First-principles data

Calculations on CuNi2Se4 in C2/m with DFT-HSE06 yield a density of states N(E) averaged over approximately EF ± 0.2 eV of 0.442 states/eV per atom.
With SevenNet-l3i5 (machine-learned potential), we obtain for B6P2AsSb3 in P3m1 a frequency of the lowest Γ-point optical mode (negative values denote imaginary frequencies) of 57.02 cm⁻¹.
Calculations on Mg5Zn in Pmma with SCAN yield a density of states N(E) averaged over approximately EF ± 0.4 eV of 0.350 states/eV per atom.
Calculations on ordered Sr0.25Ca0.75Po in Pm-3m ((110) biaxial strain, ε = +0.5%) with PET-MAD-S 1.6 (machine-learned potential) yield a strain energy of 0.381 meV atom⁻¹ and a ⟨σ∥⟩ (tension positive) of 0.353 GPa.
With DFT-r2SCAN, we obtain for Sc4S3 in Cmmm ([010]–[100] shear strain: +3.38%) a theoretical band gap of 0.0 eV.
With PET-MAD-S 1.6 (machine-learned potential), we obtain for Sr2Zn3Ga4Si in P-4m2 ((001) biaxial strain, ε = -0.8%) a volume of 20 A^3/atom.
Measurements on Cu2ZnGeS4 (phase not stated) find a band gap of 2.2 eV. Calculations on Cu2ZnGeS4 in Fmm2 with DFT-HSE06 yield a theoretical band gap of 1.8 eV.
Calculations on ZnHg2S2Se in C2 with DFT-PBEsol yield a G_VRH of 17.34 GPa, a modulus of elasticity (Hill average) of 44.48 GPa, a VRH Poisson's ratio of 0.282, a polycrystalline longitudinal sound velocity of 2.745 km s⁻¹ and a polycrystalline transverse sound velocity of 1.512 km s⁻¹.
With DFT-r2SCAN, we obtain for La2FeNiO6 in R-3 (remark: doubtful: the run may have ended in a false, metastable or unconverged electronic or spin state) a power reflection coefficient at 589 nm of 34.02 %, a refractive index at 589 nm of 2.547, an extinction coefficient κ (λ = 589 nm) of 1.691, a refractive index at 193 nm of 2.391 and an extinction coefficient κ (λ = 193 nm) of 1.116.
Calculations on In2S2Te in R3m (uniaxially strained by -2.25% along [0001], zero transverse strain) with HSE06+D3(BJ) yield a theoretical band gap of 0.0 eV.
With PBE+U, we obtain for GdAg3Cl6 in R-3 a volume of 26 A^3/atom.
With PET-OMat-S (machine-learned potential), we obtain for Sc6ZnS2 in P-62m a single-crystal elastic constant C11 of 64.79 GPa, a single-crystal elastic constant C12 of 117.6 GPa, a single-crystal elastic constant C13 of 58.76 GPa, a single-crystal elastic constant C33 of 85.50 GPa and a single-crystal elastic constant C44 of 57.44 GPa.
With mBEEF, we obtain for pyrite-type PbO2 ((001) biaxial strain, ε = +1%) a strain energy of 1.246 meV atom⁻¹ and a ⟨σ∥⟩ (tension positive) of 1.763 GPa.
Calculations on V5Al2C3 in R-3m with HSE12s yield a density of states N(E) averaged over approximately EF ± 0.2 eV of 0.385 states/eV per atom.
In experiments on NaCuSe (P4/nmm), the volume is 19.11 Å³/atom (diffraction). Calculations on NaCuSe in P63/mmc with DFT-PBEsol yield a volume of 20 A^3/atom.
Calculations on Y2PtZn in P4/mmm with DFT-r2SCAN yield a formation energy of -0.9 eV atom⁻¹.